[r2SCAN] Au5AlSn [C2/c, monoclinic]: resistivity times mean free path along worst axis = 17.6 ×10⁻¹⁶ Ω m²
[r2SCAN+rVV10] Sr5Sb3 [P63/mcm, hexagonal]: plasma frequency = 0.34 eV, rms Fermi velocity = 2.13 ×10⁵ m/s, lowest plasma frequency = 0.21 eV, highest plasma frequency = 0.50 eV, resistivity times mean free path along best axis = 549 ×10⁻¹⁶ Ω m², spin polarisation of current = -36 %
[r2SCAN shifted to the HSE06 gap] SrGaCmO4 [I4mm, tetragonal]: refractive index at 589 nm (across c) = 2.03, refractive index at 589 nm (along c) = 2.06
[r2SCAN] bixbyite aluminum oxide [Ia-3, cubic]: bulk modulus = 235 GPa; vs experiment: Al2O3 (R-3c): bulk modulus = 253.5 GPa (295 K, Voigt-Reuss-Hill average of measured elastic constants)
[r2SCAN] Ni4Pd5Pt2 [C2/m, monoclinic]: states at the Fermi level per eV per atom of its element (Ni 3d) = 0.91, states at the Fermi level per eV per atom of its element (Pd 4d) = 0.54, states at the Fermi level per eV per atom of its element (Pt 5d) = 0.62
[r2SCAN+rVV10] C20H20AsF6O4S8 [P-1, triclinic]: volume = 11.0 Å³/atom
[r2SCAN] Zr2AgSn [P4/mmm, tetragonal]: mean interband ε2 from 800 to 2500 nm = 28
[r2SCAN+rVV10] C6H4ClCu2N5 [Cc, monoclinic]: energy above hull = 270 meV/atom, cohesive energy = 4.93 eV/atom, density = 2.67 g/cm³
[r2SCAN+rVV10] KCuAm2Se4 [Cmcm, orthorhombic]: site moments (Cu) = -0.15 μB, site moments (Am) = 6.04 μB
[r2SCAN] Ti5S4 [I4/m, tetragonal]: elastic constant (C11) = 135 GPa, elastic constant (C12) = 112 GPa, elastic constant (C13) = 56.4 GPa, elastic constant (C33) = 199 GPa, elastic constant (C44) = 68.9 GPa, elastic constant (C66) = 41.8 GPa
[r2SCAN] VCr3 [Immm]: states at the Fermi level per eV per atom of its element (V 3d) = 0.99, states at the Fermi level per eV per atom of its element (Cr 3d) = 0.36
[r2SCAN] NaMo6Se8 [R-3, rhombohedral]: reflectance (450 nm) = 37 %, reflectance (550 nm) = 41 %, reflectance (633 nm) = 36 %, reflectance (650 nm) = 36 %
[r2SCAN] Pd2Pt3Ag [P4/mmm, tetragonal]: states at the Fermi level per eV per atom of its element (Pd 4d) = 1.24, states at the Fermi level per eV per atom of its element (Pt 5d) = 1.23, states at the Fermi level per eV per atom of its element (Ag 4d) = 0.13
[r2SCAN+rVV10] K2NaBiBr6 [P21/c, monoclinic]: volume = 32.6 Å³/atom
[r2SCAN] Ba2Pt3 [Cmce, orthorhombic]: plasma frequency = 2.57 eV, rms Fermi velocity = 4.90 ×10⁵ m/s, resistivity times mean free path = 39.5 ×10⁻¹⁶ Ω m², lowest plasma frequency = 1.47 eV, highest plasma frequency = 3.22 eV, resistivity times mean free path along best axis = 27.4 ×10⁻¹⁶ Ω m²
[r2SCAN] ordered Ta1.5Nb1.5Rh [Pmm2, orthorhombic]: calculated band gap with spin-orbit coupling = 0.00 eV